Calculated properties

Task: estimate the RPBE result for tetragonal LiPt$_{4}$PBi$_{2}$ in P4/mmm.
Answer: electronic DOS in a window of about ±0.2 eV centered on the Fermi energy 0.542 states/eV per atom

Q: What does GGA-PBEsol give for cubic Ni$_{7}$Pd in Fm$\bar{3}$m?
A: The electronic DOS in a window of about ±0.2 eV centered on the Fermi energy is 1.602 states/eV per atom, the electron spin polarization in an energy window around E$_{F}$ is -79.49 %, the G$_{VRH}$ is 100.5 GPa, the E$_{VRH}$ is 261.9 GPa, the elastic tensor component C$_{11}$ is 305.0 GPa and the elastic tensor component C$_{12}$ is 179.9 GPa.

Q: What does r²SCAN give for cubic CoFe in Pm$\bar{3}$m (6 GPa)?
A: The electronic DOS in a window of about ±0.2 eV centered on the Fermi energy is 0.354 states/eV per atom, the electron spin polarization in an energy window around E$_{F}$ is -22.46 % and the maximum local spin moment is 3.065 μ_B.
Experimentally, CoFe (Pm-3m) at ambient pressure has an ordered moment of 2.9 μB (for Fe).

Task: estimate the GGA-PBE result for HgZn2PBi in P4mm (remark: doubtful).
Answer: electronic DOS in a window of about ±0.2 eV centered on the Fermi energy 0.302 states/eV per atom

Q: What does r2SCAN+rVV10 give for rock salt NbC in Fm$\bar{3}$m?
A: The electronic DOS in a window of about ±0.2 eV centered on the Fermi energy is 0.360 states/eV per atom, the average Fermi velocity is 8.301 10⁵ m/s, the G$_{VRH}$ is 207.1 GPa, the E$_{VRH}$ is 509.7 GPa, the elastic tensor component C$_{11}$ is 674.7 GPa and the elastic tensor component C$_{12}$ is 135.7 GPa.
When NbC (Fm-3m) is measured, the shear modulus is 188 GPa (B1, 300 K), the Young's modulus is 488 GPa (room-temperature experiment of Brown et al. 1966), the C11 is 620 GPa (rock salt, single crystal) and the C12 is 200 GPa (rock salt, single crystal).

Q: What does GGA-PBE give for cubic LaNiO$_{3}$ in Pm$\bar{3}$m (2 GPa) (remark: doubtful)?
A: The electronic DOS in a window of about ±0.2 eV centered on the Fermi energy is 0.328 states/eV per atom.

Task: estimate the WC result for monoclinic PdNi$_{3}$Si$_{4}$ in Pm ((001) biaxial strain, ε = -0.75%).
Answer: electronic DOS in a window of about ±0.2 eV centered on the Fermi energy 0.266 states/eV per atom

Q: What does LDA give for orthorhombic HfSi in Cmmm?
A: The electronic DOS in a window of about ±0.2 eV centered on the Fermi energy is 0.374 states/eV per atom.

Q: What does GGA-PBEsol give for Fe2PtNi in Pmmm (-1.2% uniaxial strain along [010])?
A: The electronic DOS in a window of about ±0.2 eV centered on the Fermi energy is 0.644 states/eV per atom, the average Fermi velocity is 3.988 10⁵ m/s, the electron spin polarization in an energy window around E$_{F}$ is -40.95 %, the maximum local spin moment is 2.665 μ_B, the E$_{strain}$ is 1.157 meV atom⁻¹ and the uniaxial tensile stress (negative in compression) is -2.414 GPa.

Task: estimate the vdW-DF-cx result for La2CrFeO6 in P4/mmm (remark: not the ground state).
Answer: electronic DOS in a window of about ±0.2 eV centered on the Fermi energy 0.435 states/eV per atom, electron spin polarization in an energy window around E$_{F}$ 7.40 % and maximum local spin moment 2.738 μ_B

Q: What does GGA-PBEsol give for monoclinic Ni$_{3}$In$_{2}$Bi$_{2}$ in C2/m (+4.5% (100) biaxial strain, out-of-plane dimension fixed)?
A: The electronic DOS in a window of about ±0.2 eV centered on the Fermi energy is 0.565 states/eV per atom, the E$_{strain}$ is 41.78 meV atom⁻¹ and the mean in-plane normal stress in the tension-positive convention is 7.114 GPa.

Task: estimate the r2SCAN+rVV10 result for orthorhombic Cu$_{2}$SiP$_{2}$ in Pmmm (10 GPa).
Answer: electronic DOS in a window of about ±0.2 eV centered on the Fermi energy 0.338 states/eV per atom

Task: estimate the GGA-PBE result for NaCl-type LaAs ((001) biaxial strain, ε = +4.5%) (remark: doubtful).
Answer: electronic DOS in a window of about ±0.2 eV centered on the Fermi energy 0.073 states/eV per atom

Q: What does GGA-PBE give for monoclinic Sn$_{4}$Ge$_{3}$ in C2/m (+2.4% (010) biaxial strain, out-of-plane dimension fixed)?
A: The electronic DOS in a window of about ±0.2 eV centered on the Fermi energy is 0.501 states/eV per atom and the mean in-plane normal stress in the tension-positive convention is 1.963 GPa.

Task: estimate the rSCAN result for monoclinic TiNiGeSi in Pm.
Answer: electronic DOS in a window of about ±0.2 eV centered on the Fermi energy 0.553 states/eV per atom

Q: What does r2SCAN+rVV10 give for Ru3Co2Al5 in P2/m?
A: The electronic DOS in a window of about ±0.2 eV centered on the Fermi energy is 0.572 states/eV per atom.

Q: What does TPSS give for L12 PtNi$_{3}$ in Pm$\bar{3}$m (4 GPa)?
A: The electronic DOS in a window of about ±0.2 eV centered on the Fermi energy is 1.467 states/eV per atom, the average Fermi velocity is 2.680 10⁵ m/s, the electron spin polarization in an energy window around E$_{F}$ is -64.86 % and the maximum local spin moment is 0.718 μ_B.

Task: estimate the vdW-DF-cx result for Ge in Ia-3.
Answer: electronic DOS in a window of about ±0.2 eV centered on the Fermi energy 0.174 states/eV per atom

Task: estimate the GGA-PBEsol result for RuO2 in P42/mnm (+1.2% biaxial strain in the (001) plane).
Answer: electronic DOS in a window of about ±0.2 eV centered on the Fermi energy 0.609 states/eV per atom, E$_{strain}$ 3.547 meV atom⁻¹ and mean in-plane normal stress in the tension-positive convention 4.767 GPa

Task: estimate the LDA result for L12 NbRh$_{3}$ (7.5 GPa).
Answer: electronic DOS in a window of about ±0.2 eV centered on the Fermi energy 0.531 states/eV per atom and average Fermi velocity 5.527 10⁵ m/s

Task: estimate the SCAN result for orthorhombic LaYPt$_{4}$Si$_{4}$ in Cmmm (uniaxial strain ∥ [100]: +1%).
Answer: electronic DOS in a window of about ±0.2 eV centered on the Fermi energy 0.331 states/eV per atom

Task: estimate the GGA-PBEsol result for orthorhombic Hg$_{2}$MgSe$_{2}$Te in Immm.
Answer: electronic DOS in a window of about ±0.2 eV centered on the Fermi energy 0.376 states/eV per atom

Task: estimate the AM05 result for orthorhombic CoPdB in Ima2 (cell parameters taken from CoNiB).
Answer: electronic DOS in a window of about ±0.2 eV centered on the Fermi energy 0.750 states/eV per atom

Task: estimate the revTPSS result for tetragonal Hf$_{2}$TiVN$_{4}$ in P4mm (-3.6% strain along [100], no Poisson relaxation).
Answer: electronic DOS in a window of about ±0.2 eV centered on the Fermi energy 0.470 states/eV per atom

Task: estimate the GGA-PBE result for rhombohedral Ta$_{2}$Nb$_{3}$C$_{5}$ in R$\bar{3}$m ((0001) biaxial strain, ε = -0.5%).
Answer: electronic DOS in a window of about ±0.2 eV centered on the Fermi energy 0.366 states/eV per atom, E$_{strain}$ 1.151 meV atom⁻¹ and mean in-plane normal stress in the tension-positive convention -2.989 GPa

Q: What does GGA-PBE give for alpha-Zr in P63/mmc?
A: The electronic DOS in a window of about ±0.2 eV centered on the Fermi energy is 1.028 states/eV per atom, the average Fermi velocity is 3.255 10⁵ m/s, the intraband plasma frequency ω$_{p}$ (isotropic average) is 3.937 eV, the intraband plasma frequency ω$_{p}$ (E ∥ ab) is 3.808 eV, the c-axis unscreened plasma energy is 4.183 eV and the directionally averaged resistivity–mean free path product is 13.84 10⁻¹⁶ Ω m².

Task: estimate the GGA-PBE result for orthorhombic Fe$_{2}$PtNi$_{5}$ in Pmmm.
Answer: electronic DOS in a window of about ±0.2 eV centered on the Fermi energy 0.817 states/eV per atom, electron spin polarization in an energy window around E$_{F}$ -58.78 % and maximum local spin moment 2.967 μ_B

Task: estimate the PW91 result for rhombohedral Sn$_{2}$Si$_{3}$CGe$_{4}$ in R3m ((0001) biaxial strain, ε = +3%).
Answer: electronic DOS in a window of about ±0.2 eV centered on the Fermi energy 0.088 states/eV per atom

Task: estimate the GGA-PBEsol result for TiN.
Answer: electronic DOS in a window of about ±0.2 eV centered on the Fermi energy 0.403 states/eV per atom and average Fermi velocity 7.322 10⁵ m/s

Q: What does RPBE give for orthorhombic ZrTa$_{3}$Si$_{4}$ in Pmm2 (4.5 GPa)?
A: The electronic DOS in a window of about ±0.2 eV centered on the Fermi energy is 0.405 states/eV per atom.

Q: What does GGA-PBEsol give for orthorhombic RuCoNiSi$_{6}$ in Imm2 (+3% shear, axes [100] and [001])?
A: The electronic DOS in a window of about ±0.2 eV centered on the Fermi energy is 0.334 states/eV per atom.

Task: estimate the PW91 result for trigonal PdCu$_{2}$ in P$\bar{3}$m1.
Answer: electronic DOS in a window of about ±0.2 eV centered on the Fermi energy 0.408 states/eV per atom and average Fermi velocity 7.247 10⁵ m/s